First-principles data

Hg2SSe (P3m1); r²SCAN; theoretical band gap: 0.0 eV
ZrSSe, sheet, two layers, parallel, S over Se; LDA; theoretical band gap: 0.4 eV
Ba2SeTe (P4/nmm), 4 + 4 superlattice; r²SCAN; theoretical band gap: 1.7 eV
Mn2CoNiSi2 (P-6m2), 1 + 1 superlattice; GGA-PBEsol; theoretical band gap: 0.0 eV
InGaS2, sheet, two layers, turned 180°, S over S; PBE+D3(BJ); theoretical band gap: 1.6 eV
anatase (O2Ti); RPBE; theoretical band gap: 2.1 eV; vs experiment: band gap 3.25 eV (anatase)
alpha-O3W (P4/nmm); GGA-PBE; theoretical band gap: 0.6 eV; vs experiment: O3W (γ, monoclinic I): band gap 2.6 eV (298 K)
AlCNi3 (Pm-3m); LDA; theoretical band gap: 0.0 eV
Ge3SSe2SnTe (Pm), 1 + 1 superlattice; LDA; theoretical band gap: 0.5 eV
BrCl2CsSn (P4/mmm); HSE06@PBE; theoretical band gap: 1.1 eV; vs experiment: BrCl2CsSn (alloy, Pm-3m): band gap 2.42 eV (diffuse reflectance)
Te2Zr, atomically thin sheet, two layers, turned 180°, Te over a deeper Te; LDA; theoretical band gap: 0.0 eV
BrClLi2 (P-3m1), 3 + 3 superlattice; HSEsol; theoretical band gap: 6.0 eV
GaInTe2, atomically thin sheet, two layers, turned 180°, Te over Ga; PBE+D3(BJ); theoretical band gap: 0.8 eV
BrClLa2Te2 (Pmc2_1), 1 + 1 superlattice; GGA-PBE; theoretical band gap: 0.8 eV
BInN2 (P3m1); GW (G0W0@PBE); theoretical band gap: 1.6 eV
GaSbSe2Te, atomically thin sheet; MS2; theoretical band gap: 0.2 eV
SnS2, sheet, two layers, parallel, S over S; HSEsol; theoretical band gap: 2.3 eV
Al2SSe, atomically thin sheet, two layers, turned 180°, Se over S; HSEsol; theoretical band gap: 2.5 eV
Br2Co, atomically thin sheet; vdW-DF2; theoretical band gap: 0.5 eV
K2NbO6Ta (R-3m), 2 + 2 superlattice; HSE06@PBE; theoretical band gap: 3.6 eV; vs experiment: KTa0.5Nb0.5O3 (alloy): band gap 3.6 eV
SeTeZn2 (P-4m2); GW (G0W0@PBEsol); theoretical band gap: 1.8 eV; vs experiment: ZnSe0.5Te0.5 (alloy, F-43m): band gap 2.3 eV
AlCu2IrMo2Ni2 (Pmmm), 2 + 2 superlattice; GGA-PBEsol; theoretical band gap: 0.0 eV
AsIn4P2Sb (Pmm2), 1 + 1 superlattice; LDA; theoretical band gap: 0.0 eV
Cd3SSe2TeZn (Pm), 1 + 1 superlattice; HSE06@PBE (remark: doubtful: the cells may differ in a second way, such as a distortion that only some of them made, so their differences needn't come from the stated change); theoretical band gap: 1.6 eV